First-principles data

Crystal, Space group, Case, Theory, Remark, Result, expt.
BiTl4Hg4Cs4Sb3, R3m, lattice parameters set to Cs4Na4Tl4BiSb3 values, DFT-PBEsol, -, theoretical band gap 0.00 eV, -
AlIn5P5As, P3m1, lattice parameters set to In5AlP5Sb values, LAK, -, theoretical smallest direct gap 1.144 eV, -
AgRaSH, P4/nmm, -, DFT-PBEsol, -, elastic constant C13 37.69 GPa; elastic constant C33 58.00 GPa; elastic constant C44 30.33 GPa; Poisson's ratio (Hill average) 0.293; longitudinal speed of sound in a polycrystal 3.332 km/s; transverse speed of sound in a polycrystal 1.802 km/s, -
MgTaOs2, P4/mmm, -, DFT-HSE06, -, theoretical band gap 0.00 eV, -
V5Te4, I4/m, under 3 GPa, DFT-PBEsol, -, net magnetic moment 0.03 μB/atom, -
Ta2HfGe2, P4/mbm, -, rMS-RPBEl, -, theoretical band gap 0.00 eV, -
Al9Ag2Cu4, C2/m, -, EAM (force field), without LO-TO splitting, highest zone-center phonon frequency 292 cm-1, -
Si2H2Cl4, P21/c, at 2 GPa, r2SCAN+rVV10, -, theoretical smallest direct gap 4.864 eV, -
C6H6N4O2, P-1, under biaxial strain of -1.5% in the (001) plane, r2SCAN+D3(BJ), doubtful, mean electron effective mass 2.41 m_e, -
SnSrS2, Pmc2_1, -, AM05, doubtful: the gap is so narrow that the bands may be inverted, hole mass (harmonic mean over directions) 0.088 m_e, -
Au4PdY, F-43m, -, DFT-PBEsol, -, lowest optical phonon at the zone centre (negative if imaginary) 22.67 cm⁻¹, -
MoTa7, I4/mmm, -, DFT-PBEsol, -, volume 17.3 Å³/atom, -
InNiCuMg, F-43m, -, DFT-PBEsol, -, volume 14.8 Å³/atom, -
MoMg3O6, R3, -, optB88-vdW, -, formation energy -2.76 eV/atom, -
Sr10N4SeS3, P1, -, TM, -, hole mass (harmonic mean over directions) 2.121 m_e, -
Zn4CdMgSe6, P3m1, -, DFT-PBEsol, -, volume 23.9 Å³/atom, -
WMnSr2O6, P2_1/c, under biaxial strain of +0.8% in the (100) plane, r2SCAN+rVV10, not the ground state, volume 12.9 Å³/atom, unstrained WMnSr2O6 (P21/c): volume 12.92 Å³/atom (diffraction)
CdHgZn2S4, P1, -, DFT-HSE06, -, formation energy -0.69 eV/atom, -
FeSi, Pm-3m, -1.5% uniaxial deformation along [001], N12, -, "density of states within about 0.2 eV of the Fermi level 0.384 states/eV per atom; energy relative to the unstrained cell 3.244 meV/atom; uniaxial stress, positive in tension -6.200 GPa", -
PbHg3S2Se2, Fmm2, -, DFT-HSE06, -, volume 29.9 Å³/atom, -
tetragonal SnSrO3, I4/mcm, -, r2SCAN0, -, theoretical band gap 4.75 eV, SnSrO3 (Pnma): band gap 4.1 eV
Pb2Au2LaCa, P-3m1, -, DFT-PBEsol, -, formation energy -0.63 eV/atom, -
TiSnBr6, C2/m, -, rev-vdW-DF2, -, lowest optical phonon at the zone centre (negative if imaginary) -25.11 cm⁻¹, -
C7H3ClN2O2, P-1, at 6 GPa, DFT (LDA), -, theoretical band gap 2.16 eV, -